First-principles data

Within r²SCAN, Ca2Hf2Ge2O9Cl (space group P1) (pair in the far arrangement) is found to have a calculated widest gap near the Fermi level of 2.474 eV and a calculated gap between filled and empty levels of 2.474 eV.
Within HSE06, a Te substitutional on S (site 1 of 2) in SnS (space group P4/m) (site fraction 1/16) is found to have a calculated widest gap near the Fermi level of 0.891 eV and a calculated gap between filled and empty levels of 0.891 eV. As measured, undoped SnS (alpha-SnS, orthorhombic Pnma) has a band gap of 1.05 eV.